TiNbC2 (R-3m)
functional: PBEsol+DMFT
calculated band gap: 0.0 eV

Li₃PO₄ (P4̄3m, No. 215)
functional: HSE06 hybrid DFT
volume: 15 Å³/atom
measured: Li3PO4 (Pnma): volume 9.93 Å³/atom (diffraction)

Mg₃Cd₂ZnO₆ (Amm2, No. 38)
functional: HSE06 hybrid DFT
calculated smallest direct gap: 2.760 eV
hole mass (harmonic mean over directions): 2.037 m_e

Ti3MoC3N (R3m)
functional: HSE06 hybrid DFT
remark: doubtful: it includes the strain energy of another functional's geometry
formation energy: -1.0 eV/atom